First-principles data

When LiCuGeSe3 (P1, #1) (1 + 1 superlattice) is calculated with DFT (r2SCAN) (remark: doubtful: it includes the strain energy of another functional's geometry), the formation energy is -0.60 eV atom⁻¹.

We ran DFT-PBEsol on NbAlCo4 (F-43m) (1 + 1 superlattice) and found that its formation energy is -0.28 eV atom⁻¹.

We ran PET-OMat-S (machine-learned potential) on LaAlY2Ag4 intermetallic (P4/nmm, #129) (2 + 2 superlattice) and found that its formation energy is -0.28 eV atom⁻¹.

When AgPtB (silver platinum boride) (P-6m2, #187) (2 + 2 superlattice) is calculated with RPA@r2SCAN, the formation energy is 0.32 eV atom⁻¹.

We ran DFT-PBEsol on NbPtSi (Pnma) and found that its formation energy is -0.87 eV atom⁻¹.

We ran RPA@r2SCAN on MoIr2Ga intermetallic (P4/mmm, #123) and found that its formation energy is -0.41 eV atom⁻¹.

When PdSeS (P212121) is calculated with DFT-PBEsol, the formation energy is -0.30 eV atom⁻¹.

We ran DFT-PBEsol on MgPt2Si2 (magnesium platinum silicide) (Cmcm, #63) and found that its formation energy is -0.72 eV atom⁻¹.

When CuAl2Ru2 intermetallic (P4/m, #83) (1 + 1 superlattice) is calculated with SCAN (remark: doubtful: it includes the strain energy of another functional's geometry), the formation energy is -0.53 eV atom⁻¹.

We ran DFT (r2SCAN) on ordered Ba0.5Sr0.5ZnSi (P4mm, #99) and found that its formation energy is -0.41 eV atom⁻¹.

We ran DFT-PBEsol on W2RhAg intermetallic (P4/mmm, #123) and found that its formation energy is 0.34 eV atom⁻¹.

We ran DFT (r2SCAN) on Mo4Rh2CoNi intermetallic (P2_1/m, #11) (2 + 2 superlattice) and found that its formation energy is -0.04 eV atom⁻¹.

When ordered Zn0.5Cd0.5TiO3 (R3, #146) (2 + 2 superlattice) is calculated with hybrid DFT (HSE06), the formation energy is -2.45 eV atom⁻¹.

When AgPtCu2 (P2/m) (1 + 1 superlattice) is calculated with RPA@r2SCAN, the formation energy is -0.03 eV atom⁻¹.

We ran SevenNet-0 (machine-learned potential) on AgCuCoSn intermetallic (Pmmm, #47) (remark: doubtful: it relaxed to a cell whose proportions differ from the given one's by over 8%) and found that its formation energy is 0.15 eV atom⁻¹.

We ran SevenNet-l3i5 (machine-learned potential) on CsAg2BrCl2 (Cmcm, #63) and found that its formation energy is -0.99 eV atom⁻¹.

We ran hybrid DFT (HSE06) on ordered CaCd0.5Zn0.5SeS (Pmm2, #25) (1 + 1 superlattice) and found that its formation energy is -1.34 eV atom⁻¹.

When LiPdCu6 (P4/nmm) (2 + 2 superlattice) is calculated with MACE-MPA-0 (machine-learned potential), the formation energy is -0.08 eV atom⁻¹.

When anti-CdI2-type dititanium oxide (P-3m1, #164) is calculated with hybrid DFT (HSE06) (remark: doubtful: it includes the strain energy of another functional's geometry), the formation energy is -1.92 eV atom⁻¹.

When FeCo2Pt2Pd3 intermetallic (I4mm, #107) (1 + 1 superlattice) is calculated with MACE-MPA-0 (machine-learned potential), the formation energy is -0.04 eV atom⁻¹.

We ran WC on T-yttrium tantalate (remark: doubtful: it includes the strain energy of another functional's geometry) and found that its formation energy is -3.32 eV atom⁻¹. When YTaO4 (M' monoclinic, P2/c) is measured, the formation enthalpy is -2067 kJ/mol (powder, 298 K, oxide melt solution calorimetry with literature oxide enthalpies).

We ran WC on vanadium monoboride (VB) (Pnma, #62) (remark: doubtful: it includes the strain energy of another functional's geometry) and found that its formation energy is -0.87 eV atom⁻¹. Experiment gives VB (Cmcm) a formation enthalpy of -138.49 kJ/mol (298 K).

We ran DFT-PBEsol on NaCuMnTeSe (P3m1, #156) (2 + 2 superlattice) and found that its formation energy is -0.38 eV atom⁻¹.

When RbCsKCu3P2 (R3m) (1 + 1 superlattice) is calculated with DFT (r2SCAN), the formation energy is -0.38 eV atom⁻¹.

When TaAu4Ag intermetallic (P4/mmm, #123) is calculated with DFT (r2SCAN), the formation energy is -0.08 eV atom⁻¹.

We ran r2SCAN+SOC on FrCdAs (francium cadmium arsenide) (P-6m2, #187) and found that its formation energy is -0.49 eV atom⁻¹.

We ran DFT (r2SCAN) on Cr4BC (P4/nbm) (1 + 1 superlattice) and found that its formation energy is -0.02 eV atom⁻¹.

When RhBiS (rhodium bismuth sulfide) (P2_13, #198) is calculated with rSCAN (remark: doubtful: it includes the strain energy of another functional's geometry), the formation energy is -0.49 eV atom⁻¹.

When NbTiMoCo intermetallic (P4mm, #99) is calculated with r2SCAN-L (remark: doubtful: it includes the strain energy of another functional's geometry), the formation energy is -0.14 eV atom⁻¹.

When NbRu3 (P63/mmc) is calculated with MACE-MPA-0 (machine-learned potential), the formation energy is -0.15 eV atom⁻¹.

When SnTe2 (P63mc) is calculated with hybrid DFT (HSE06) (remark: doubtful: it includes the strain energy of another functional's geometry), the formation energy is -0.09 eV atom⁻¹.

When Sc4Ag2MgCu (Amm2) (1 + 1 superlattice) is calculated with DFT-PBEsol, the formation energy is -0.21 eV atom⁻¹.